Calculations on δ′-Ti$_2$N (under 2.5 GPa pressure) with DFT-PBE yield a mean atomic volume of 12.6 Å^3/atom. As measured, Ti2N (I41/amd) at ambient pressure has a volume of 12.58 Å³/atom (diffraction).
Calculations on RuWN (P4/nmm) ([100] axis strained uniaxially by -1.2%) with PET-OMat-S (machine-learned potential) yield a mean atomic volume of 11.6 Å^3/atom.
Calculations on C (Ia$\bar{3}$) with Tersoff (force field) yield a mean atomic volume of 5.5 Å^3/atom. As measured, C (Fd-3m) has a volume of 5.67 Å³/atom (283 K, diffraction).
With optB88-vdW, we obtain for ordered Ag$_2$Sb$_{0.5}$As$_{0.5}$ (P4mm) a mean atomic volume of 20.5 Å^3/atom.